Calculations on TiNbSi4 (space group F222) (-0.8% uniaxial strain along [100]) with GGA-PBEsol yield a density of states within about 0.2 eV of the Fermi energy of 0.262 states/eV per atom, a strain energy per atom of 1.147 meV/atom and a σ (uniaxial, tension positive) of -2.995 GPa. Calculations on TiSnBa2O6 (space group Fm-3m, no. 225) (+2% uniaxial strain along [001], other dimensions held) with MACE-MPA-0 (machine-learned potential) yield a strain energy per atom of 4.043 meV/atom and a σ (uniaxial, tension positive) of 4.527 GPa. With GGA-PBE, we obtain for Ga3As2Sb (space group P3m1) (+1% biaxial strain in the (0001) plane) an ε⊥ (normal to the (0001) plane) of -0.452 %. With PBE+D3(BJ), we obtain for Lu2S2Se (space group P-3m1, no. 164) a theoretical band gap Eg of 1.5 eV. Calculations on KPb2 (space group Fd-3m) with TPSS (remark: doubtful) yield a density of states within about 0.2 eV of the Fermi energy of 0.822 states/eV per atom. Calculations on WS3 (space group Pm-3m, no. 221) with rSCAN (remark: doubtful: it includes the strain energy of another functional's geometry) yield a structural energy difference relative to the P4/nmm form of 88.42 meV/atom. With r²SCAN, we obtain for WHfSe5 (space group I4mm, no. 107) (at 3 GPa) a density of states within about 0.2 eV of the Fermi energy of 0.511 states/eV per atom. With PET-OMat-S (machine-learned potential), we obtain for Pt5B4 (space group P63/mmc, no. 194) (remark: without LO-TO splitting) a highest Γ-point phonon frequency of 411 cm⁻¹. With GGA-PBEsol, we obtain for ordered Sc0.375In0.25Al0.375N (space group C2/m, no. 12) (remark: doubtful: the differences between the cells may be largely numerical noise or rounding) a CBM effective mass of 0.53 m₀. Calculations on PtCo3Si4 (space group Pm) with GGA-PBE (remark: doubtful) yield a density of states within about 0.2 eV of the Fermi energy of 0.303 states/eV per atom. With vdW-DF-cx, we obtain for InAgTe2 (space group R3m, no. 160) (+1.6% biaxial strain in the (11-20) plane) an atomic volume of 34 Å^3/atom. Experiment gives unstrained InAgTe2 (I-42d) a volume of 33.02 Å³/atom (diffraction). With GGA-PBEsol, we obtain for MgGaInO4 (space group R3m, no. 160) (-3% biaxial strain in the (0001) plane) a minimum optical phonon frequency ω_min at the Γ point (imaginary modes negative) of 93.99 cm⁻¹, a direction-averaged optical dielectric constant of 3.918, a polarization-averaged long-wavelength refractive index of 1.979 and an optical anisotropy Δn (ne − no) of -0.035. With SevenNet-l3i5 (machine-learned potential), we obtain for HfTi2V2N5 (space group R3m) (-0.8% biaxial strain in the (0001) plane) an atomic volume of 10 Å^3/atom. Calculations on Ni3PtSi4 (space group Pm, no. 6) (+2.4% biaxial strain in the (010) plane) with GGA-PBE yield an atomic volume of 13 Å^3/atom. With GGA-PBE, we obtain for Ge4SnC3 (space group P3m1, no. 156) (+0.5% biaxial strain in the (0001) plane) an atomic volume of 16 Å^3/atom. Calculations on ordered In0.75Ga0.25P0.25Sb0.75 (space group Pmm2, no. 25) with GGA-PBEsol yield a volumetric mass density of 5.493 g/cm³, an average nearest-neighbor distance of 2.671 Å, a unit-cell edge length a of 4.419 Å, a length of lattice vector b of 4.420 Å, a unit-cell parameter c of 12.54 Å and a P-site bond length averaged over the 4 nearest neighbours of 2.605 Å.